Computed values

r2SCAN ΔSCF run on low-density a-InGaZnO4 model with ρ = 5.24 g·cm⁻³, O atom (neighbours Ga at 1.98 Å (which has 5 O), In at 2.19 Å (4 O), In at 2.21 Å (5 O), In at 2.23 Å (5 O); 2.47 Å from the defect) at an O vacancy holding two H (charge 0; as two H on metals; the missing O was bonded to 2 In and 1 Ga; nearest metals Ga at 1.8 Å, In at 2.3 Å, In at 2.4 Å, Ga at 3.2 Å and Ga at 3.4 Å) (remark: not checked against measurements; a learned potential made the glass) finished: core-level O 1s binding-energy shift (relative to its element's mean in the defect-free film) = 0.36 eV
r2SCAN+rVV10 run on wurtzite Al0.75Sc0.25N doped with Zn on 12.5% of cation sites and charge-compensated by vacancies on 4.17% of the N sites, 0 GPa, one Al30Sc12Zn6N46 quasirandom supercell, spatially uniform +P to −P switching through P6_3/mmc finished: spontaneous polarization (half the charge switched along c) = 101.5 μC/cm², mean travel of the anions relative to the cations = 1.009 Å, effective charge of an anion over its travel = -3.01 e
r2SCAN+rVV10 run on O vacancy near the interface of amorphous HfO2 on single-layer WS2, site with bonds to 3 Hf in the amorphous HfO2 layer, 2.1 Å from interface 1, E_F at the top of the monolayer WS2 valence band, with respect to O2 molecules (remark: one site in one model; a lower structure may be missing; not checked against measurements) finished: formation energy (charge +2) = 1.34 eV
transition-state theory on HSE06-D3(BJ)//r2SCAN+rVV10 with a ωB97M-V cluster correction run on 4H-SiC(0001) surface with each topmost Si atom terminated by one H atom, etch step (*C)3SiH + HF(g) → (*C)2SiHF + *CH (HF breaking the Si-C back bond), 0.98 nm² slab model (remark: r2SCAN+rVV10 missed its lab check on barriers; on the hexagonally stacked one of this polytype's two terraces) finished: log10 of the rate of crossing the barrier in s⁻¹ (from the gas at 1 Torr, per free site, 25 °C) = -35.6, log10 of the rate of crossing the barrier in s⁻¹ (from the gas at 1 Torr, per free site, 250 °C) = -19.1, log10 of the rate of crossing the barrier in s⁻¹ (from the gas at 1 Torr, per free site, 600 °C) = -10.3, log10 of the rate constant of crossing the barrier in s⁻¹ (from the adsorbed state, 25 °C) = -29.6
r2SCAN ΔSCF run on β-Si3N4 (space group No. 176), Se_N defect, charge -3, on the N site with 3 Si at 1.73 to 1.74 Å, atom: N with 3 Si at 1.69 to 2.00 Å, 2.9 Å from the defect (remark: such values missed their lab check) finished: core-level N 1s binding-energy shift (relative to the same site in the perfect crystal) = -2.57 eV, core-level N 1s binding-energy shift (relative to the mean over N's sites in the perfect crystal) = -2.47 eV, initial-state part of the N 1s shift (relative to the same site in the perfect crystal) = -2.19 eV, final-state (screening) part of the N 1s shift (relative to the same site in the perfect crystal) = -0.38 eV
PBEsol + Boltzmann transport with a constant mean free path run on SrAu3Al2 (space group Pnma), r2SCAN structure, axes b < c < a (remark: the same calculation in r2SCAN missed its lab check; a component's sign depends on the scattering that is assumed) finished: ordinary weak-field Hall coefficient at 295 K (negative if electron-like) (field along a) = -1.47 ×10⁻¹⁰ m³/C, ordinary weak-field Hall coefficient at 295 K (negative if electron-like) (field along b) = -6.05 ×10⁻¹⁰ m³/C, ordinary weak-field Hall coefficient at 295 K (negative if electron-like) (field along c) = -4.60 ×10⁻¹⁰ m³/C, ordinary weak-field Hall coefficient at 295 K (negative if electron-like) (averaged over directions) = -4.04 ×10⁻¹⁰ m³/C
r²SCAN run on Ni2In3 (space group P-3m1) finished: lattice constant a = 4.384 Å, lattice constant c = 5.289 Å [lab value: a = 4.387, c = 5.295 Å (diffraction)]
r2SCAN+rVV10 on rescaled rev-vdW-DF2 geometries run on Al(111) with one Al atom 4.7 Å below the surface replaced by Zn (remark: the same calculation in rev-vdW-DF2 missed its lab check on pure metals) finished: substitution energy (Zn taken from solid Zn, Al returned to solid Al) = 0.18 eV
transition-state theory on ωB97M-V//r2SCAN+rVV10 run on non-crystalline HfO2 with 6.7 surface OH groups per square nanometer, reaction O-H* + HfCp(NMe2)3 → O-Hf(C5H5)(NMe2)2* + HNMe2 (HfCp(NMe2)3 = (cyclopentadienyl)tris(dimethylamido)hafnium) at a full inhibitor layer of methanethiol (bound by MeSH + OH* → CH3S* + H2O; 3.3 per nm²), less one molecule per cell,, cell footprint 1.19 nm², gas pressure set to 10 Pa (remark: not checked against measurements; a spectator ligand has slipped on or left its metal; one patch of a glass that a learned potential made; with estimated vibrations) finished: log10 of the reverse rate constant in s⁻¹ (250 °C) = 11.7
r2SCAN+rVV10 run on C2H4 adsorbed on bare rutile SnO2(110), coverage 0.78 per nm², intact finished: shortest bond from adsorbate C to surface Sn = 2.18 Å, shortest bond from adsorbate C to surface O = 1.46 Å, largest change in C-C bond length on adsorption = 0.203 Å, largest change in C-H bond length on adsorption = 0.009 Å
r²SCAN run on CoSi2 (space group No. 225), fluorite, sheared on the (001) plane in the [110] direction, all other stresses relaxed to zero finished: true shear stress (at 1.4% shear strain) = 1.42 GPa, true shear stress (at 3.5% shear strain) = 3.57 GPa, true shear stress (at 7% shear strain) = 6.90 GPa, true shear stress (at 10.5% shear strain) = 9.50 GPa
HSE06 on r2SCAN geometries run on amorphous In-Ga-Zn-O (In:Ga:Zn = 2:2:1), O atom (neighbours Ga at 1.91 Å (which has 5 O), Ga at 1.91 Å (5 O), In at 2.08 Å (5 O); 2.5 Å from the defect) at interstitial H (charge -1; as H on metal; nearest metals Ga at 1.6 Å, In at 1.9 Å, Ga at 2.7 Å, Zn at 3.1 Å and Ga at 3.2 Å) (remark: such values missed their lab check; a learned potential made the glass; usually not the lowest form at this charge) finished: quadrupole coupling C_Q of ¹⁷O = 3.46 MHz, field-gradient asymmetry η = 0.54
r2SCAN+rVV10 run on N,N'-diisopropylformamidine adsorbed on hydroxylated α-Al2O3(0001), with 15.3 bridging OH per nm², intact molecule, surface coverage 0.73 nm^-2 finished: deformation energy of the surface = 0.15 eV, deformation energy of the adsorbate = 0.21 eV, interaction energy of the deformed adsorbate and surface = -1.40 eV, nonlocal dispersion term of the adsorption energy = -0.51 eV
r2SCAN + T-matrix and Boltzmann transport run on zincblende GeSi, Zn_Ge defect, ordered structure, -2 charge state, defect concentration 1×10²⁰ cm⁻³, electron-phonon scattering neglected (remark: this method missed its lab check on dopants that give free carriers; the real, disordered material conducts heat much less well) finished: lattice thermal conductivity at 300 K (with only the defect's mass change) = 126 W/(m K), lattice thermal conductivity at 300 K (with only the defect's force-constant change) = 84.5 W/(m K)
r2SCAN on r2SCAN+rVV10 geometries run on pristine NiAl(110), adsorbed atomic Cl, surface concentration Γ = 1.08 nm⁻² finished: work function with the adsorbate = 4.79 eV
r²SCAN run on BAs (space group No. 216), (111)[11-2] shear loading, all other σ_ij = 0 finished: lowest phonon frequency (over a small supercell's wavevectors without the translations, negative if imaginary, at 35% shear strain) = 3.93 THz
r2SCAN-D4//ωB97X-D3(BJ) run on gaseous LaO(OH), name: hydroxooxolanthanum (remark: not checked against measurements) finished: vertical ionization energy = 8.28 eV, adiabatic ionization energy = 8.06 eV, vertical electron affinity = 0.64 eV, adiabatic electron affinity = 0.64 eV, anion vertical detachment energy = 0.75 eV
r2SCAN-D4//PBE0-D3(BJ) run on gas-phase reaction PH2(iBu) → PH + isobutane (remark: not checked against measurements; the program warned about an electronic state; the products need a change of spin) finished: activation enthalpy at 298 K (one step) = 251.1 kJ/mol
HISS run on interstitial H near the Si0.5Ge0.5/Si(001) heterointerface, Si0.5Ge0.5 coherent with the Si substrate, bonded to 2 Si (charge +1) or 1 Si (charge -1), 4.1 Å into Si from interface 1 (remark: one site in one model; shallow levels aren't counted) finished: stable charge with the Fermi level at the VBM of Si0.5Ge0.5 = 1 e, stable charge with the Fermi level at the CBM of Si0.5Ge0.5 = -1 e
RPBE run on Σ = 5 (110)/(7-10) asymmetrical tilt boundary about [001] in face-centred cubic Ir (remark: not checked against measurements) finished: work of separation = 3.90 J/m²
PBE0-D3(BJ)//ωB97X-D3(BJ) run on the gas-phase dissociative ionization e⁻ + As(O)H → AsO⁺ + H + 2 e⁻ (remark: not checked against measurements) finished: thermochemical threshold energy at 0 K = 10.90 eV
rev-vdW-DF2 run on F2 adsorbed on Ru(0001)-(2×2)-O with 0.25 ML O in hcp hollows, coverage 0.99 per nm², reacted: split into 2 × F (on Ru), 1 F-F bond opened (remark: not checked against measurements) finished: reactive adsorption energy from the gas (negative if exothermic) = -6.03 eV
a collision-limit estimate on CCSD(T)//PBE0-D3(BJ) run on the gas-phase reaction TaEt3 → TaEt2 + Et (remark: not checked against measurements; a ground state's spin is unsure) finished: log10 of an upper bound on the high-pressure rate constant in s⁻¹ (200 °C) = -10.7, log10 of an upper bound on the high-pressure rate constant in s⁻¹ (300 °C) = -5.4, log10 of an upper bound on the high-pressure rate constant in s⁻¹ (400 °C) = -1.7
ωB97X-D3(BJ) run on gaseous P(SH)3⁺, doublet, cation of: tris(sulfanyl)phosphine finished: P-S distance (center to ligand) = 2.037 Å, S-P-S angle = 110 degrees
r2SCAN on rescaled PBEsol geometries run on Co (space group Fm-3m), free-standing 0.46 nm diameter [110] nanowire, 4 atoms per repeat (remark: this method missed its lab check on elements' work functions) finished: work function = 4.13 eV
transition-state theory on r2SCAN+rVV10 run on bare Mo(110), bis(ethylbenzene)molybdenum adsorbed on a full inhibitor layer of ethanol (bound by EtOH → C2H5O* + ½ H2; 5.9 per nm²), less one molecule per cell,, 1.54 nm² cell, gas at 10 Pa (remark: not checked against measurements; the reference layer relaxed to a lower form; with estimated vibrations) finished: log10 of the equilibrium fractional coverage by the intact molecule, ignoring reactions (250 °C) = -7.7
DFT-LDA run on rutile TiO2 with 2 Y for Ti and 1 O vacancy in 8 formula units, lowest arrangement found, (110) film clamped to the lattice of RuO2, space group Cm, the ideal rutile cell's axes a ≤ b, single domain at 0 K and fixed strain (remark: the same calculation in r2SCAN+rVV10 missed its lab check; the rutile cell is partly reconstructed; for one orientation of the dopants; the cell is polar, so this may be a frozen ferroelectric's response; undoped rutile TiO2 comes out much too soft) finished: mean static permittivity = 33.1, static permittivity normal to the film = 14.5, static permittivity along a = 22.7, static permittivity along b = 28.3, static permittivity along c = 48.2
PBE0-D3(BJ) on r2SCAN+rVV10 geometries run on a-SiOCN containing 11 at.% H (Si40O40N18C10H14 cell), reaction Si-N + NH3 → Si-NH2 + H-N of one molecule with one Si-N bond, for cleavage of one 1.8 Å bond selected for low transition-state energy, the Si under attack bound to 1 O, 2 N and 1 C, the leaving N to 3 Si at 111° and 131° from the bond (remark: not checked against measurements; the glass is a bond-switching model; other bonds change too) finished: energy of the molecule beside the bond before it reacts (relative to the free gas and the empty glass) = -0.42 eV
B2GP-PLYP-D3(BJ)//ωB97X-D3(BJ) run on gas-phase dissociation SnCl(NMe2) → SnCl + NMe2 (remark: not checked against measurements) finished: bond dissociation energy at 0 K = 2.87 eV
r²SCAN run on wurtzite AlN doped with Zn on 18.8% of cation sites and charge-compensated by vacancies on 6.25% of the N sites, fully relaxed, single Al39Zn9N45 SQS (remark: the same calculation in HSE06 missed its lab check) finished: calculated band gap (counting any defect levels) = 1.36 eV
ωB97M-V//ωB97X-D3(BJ) run on the gas-phase dissociative ionization e⁻ + SnH2(NH3) → SnH(NH3)⁺ + H + 2 e⁻ (remark: not checked against measurements) finished: thermochemical threshold energy at 0 K = 8.85 eV
rev-vdW-DF2//r2SCAN+rVV10 run on Cu native-oxide surrogate, Cu2O(100) with 5.6 bridging OH per square nanometer, tricarbonyl(trimethylenemethane)ruthenium adsorbed on a full inhibitor layer of bis(dimethylamino)dimethylsilane (bound by SiMe2(NMe2)2 + H* → SiC4H12N* + C2H7N; 1.4 per nm²), less one molecule per cell,, slab cell with a surface area of 1.43 nm² (remark: not checked against measurements) finished: molecular adsorption energy (negative if bound) = -0.57 eV